formula, symmetry, case, theory, result, observed
Pb₂HfNbO₆, P4/mmm, +1% uniaxial strain parallel to [001], DFT (PBEsol), unit cell dimension a 4.069 angstrom; unit cell dimension c 8.251 angstrom; calculated density 9.504 g/cm3; mean nearest-neighbour distance 2.200 angstrom; distance from oxygen to the closest atom in its first coordination shell 2.024 angstrom; longest O–X distance (X = first-shell neighbor) 2.101 angstrom, -
T′-La₂CuO₄, I4/mmm, -, DFT (PBEsol), unit cell dimension a 3.962 angstrom; unit cell dimension c 12.49 angstrom; calculated density 6.867 g/cm3; mean nearest-neighbour distance 2.194 angstrom; distance from copper to the closest atom in its first coordination shell 1.981 angstrom; longest Cu–X distance (X = first-shell neighbor) 1.981 angstrom, "a = 3.778, c = 13.093 Å (tetragonal K2NiF4 type); La2CuO4 (Cmce): density 7.03 g/cm³ (single crystal, annealed in N2)"
ordered Sc₀.₅In₀.₅N, P4/mmm, -, DFT (PBE), unit cell dimension a 3.255 angstrom; unit cell dimension c 4.659 angstrom; calculated density 6.317 g/cm3; mean nearest-neighbour distance 2.302 angstrom, -
Hf2Mn3CuBi3, P63/mcm, -, DFT (PBE), unit cell dimension a 8.394 angstrom; unit cell dimension c 5.894 angstrom, -
ZrNbCN, P4/mmm, +1% biaxial strain in the (001) plane, DFT (PBEsol), unit cell dimension a 3.238 angstrom; unit cell dimension c 4.465 angstrom; calculated density 7.456 g/cm3; mean nearest-neighbour distance 2.232 angstrom; distance from niobium to the closest atom in its first coordination shell 2.232 angstrom; longest Nb–X distance (X = first-shell neighbor) 2.289 angstrom, -
ordered Sc₀.₅Al₀.₅N, P-6m2, -, DFT-LDA, unit cell dimension a 3.495 angstrom; unit cell dimension c 4.303 angstrom; calculated density 3.646 g/cm3; mean nearest-neighbour distance 2.018 angstrom; distance from scandium to the closest atom in its first coordination shell 2.018 angstrom; longest Sc–X distance (X = first-shell neighbor) 2.151 angstrom, -
InAl2As3, C222, -0.8% uniaxial strain along [010], DFT (PBEsol), unit cell dimension a 5.827 angstrom; b 17.28 angstrom; unit cell dimension c 5.826 angstrom; calculated density 4.457 g/cm3; mean nearest-neighbour distance 2.489 angstrom; distance from aluminum to the closest atom in its first coordination shell 2.462 angstrom, -
Bi₂O₂Se, I4/mmm, +1.6% (110) biaxial strain, DFT (PBEsol), unit cell dimension a 3.891 angstrom; unit cell dimension c 12.35 angstrom; calculated density 9.401 g/cm3; mean nearest-neighbour distance 2.514 angstrom; distance from selenium to the closest atom in its first coordination shell 3.266 angstrom; longest Se–X distance (X = first-shell neighbor) 3.891 angstrom, "unstrained Bi2O2Se (body-centred tetragonal layered, I4/mmm): a = 3.89 Å (X-ray diffraction)"